{"formula": "intermetallic VRuPtPd", "sg": "Pmmm", "xc": "SCAN", "remark": "doubtful: it includes the strain energy of another functional's geometry", "formation energy from the elements [eV/atom]": -0.36}
{"formula": "Li3SbSe4", "sg": "P-43m", "xc": "DFT-r2SCAN", "formation energy from the elements [eV/atom]": -0.85}
{"formula": "ScInN2", "sg": "Amm2", "xc": "optB88-vdW", "remark": "doubtful: it includes the strain energy of another functional's geometry", "formation energy from the elements [eV/atom]": -1.00}
{"formula": "potassium calcium telluride (K2CaTe2)", "sg": "Ibam", "xc": "PET-OMAD-S+D3(BJ) (machine-learned potential)", "formation energy from the elements [eV/atom]": -1.17}
{"formula": "tantalum niobium carbide (Ta5NbC3)", "sg": "P3m1", "xc": "AM05", "remark": "doubtful: it includes the strain energy of another functional's geometry", "formation energy from the elements [eV/atom]": -0.64}
{"formula": "Ge2SSeTe2", "sg": "P3m1", "xc": "rVV10", "formation energy from the elements [eV/atom]": -0.03}
{"formula": "Al2B3P5", "sg": "Imm2", "xc": "DFT-r2SCAN", "formation energy from the elements [eV/atom]": -0.39}
{"formula": "GaSc2BP4", "sg": "Pm", "xc": "rev-vdW-DF2", "remark": "doubtful: it includes the strain energy of another functional's geometry", "formation energy from the elements [eV/atom]": -0.57}
{"formula": "CaYAu2Ga4", "sg": "Amm2", "xc": "DFT (LDA)", "remark": "doubtful: it includes the strain energy of another functional's geometry", "formation energy from the elements [eV/atom]": -0.71}
{"formula": "MnAuGa", "sg": "P63/mmc", "xc": "DFT-PBEsol", "formation energy from the elements [eV/atom]": -0.09}
{"formula": "tungsten titanium molybdenum carbide (WTiMo2C4)", "sg": "Pmm2", "xc": "DFT-HSE06", "remark": "doubtful: it includes the strain energy of another functional's geometry", "formation energy from the elements [eV/atom]": -0.14}
{"formula": "intermetallic Ti4Mo3Ir", "sg": "Pmmm", "xc": "MACE-MPA-0 (machine-learned potential)", "formation energy from the elements [eV/atom]": -0.34}
{"formula": "La2Ag3In", "sg": "Cm", "xc": "r²SCAN+D3(BJ)", "formation energy from the elements [eV/atom]": -0.39}
{"formula": "tungsten hafnium vanadium oxide (WHfVO6)", "sg": "P312", "xc": "DFT-PBEsol", "remark": "not the ground state", "formation energy from the elements [eV/atom]": -2.55}
{"formula": "intermetallic CaAuInGa", "sg": "C2/m", "xc": "WC", "remark": "doubtful: it includes the strain energy of another functional's geometry", "formation energy from the elements [eV/atom]": -0.61}
{"formula": "Tl2PtBr5Cl", "sg": "I4mm", "xc": "DFT (LDA)", "formation energy from the elements [eV/atom]": -0.85}
{"formula": "LaCuPb", "sg": "P63mc", "xc": "DFT (LDA)", "remark": "doubtful: it includes the strain energy of another functional's geometry", "formation energy from the elements [eV/atom]": -0.45}
{"formula": "intermetallic Pt2Al3", "sg": "P-3m1", "xc": "DFT-PBEsol", "formation energy from the elements [eV/atom]": -1.00, "experiment": "formation enthalpy = -475 kJ/mol (quoted from the de Boer and Pretorius compilations)"}
{"formula": "cadmium mercury selenide (CdHgSe2)", "sg": "P3m1", "xc": "SOGGA11", "formation energy from the elements [eV/atom]": -0.43}
{"formula": "intermetallic Ta2PtAl3", "sg": "R-3m", "xc": "mBEEF", "formation energy from the elements [eV/atom]": -0.67}
{"formula": "intermetallic YRu", "sg": "P63/mmc", "xc": "optB88-vdW", "formation energy from the elements [eV/atom]": -0.33}
{"formula": "Mn3Fe5", "sg": "R32", "xc": "MS-B86bl", "remark": "doubtful: it relaxed to a cell whose proportions differ from the given one's by over 8%", "formation energy from the elements [eV/atom]": 0.19}
{"formula": "Pb2SiC3", "sg": "P3m1", "xc": "DFT-PBEsol", "formation energy from the elements [eV/atom]": 1.18}
{"formula": "InGaPSb", "sg": "R3m", "xc": "r²SCAN+D3(BJ)", "formation energy from the elements [eV/atom]": -0.15}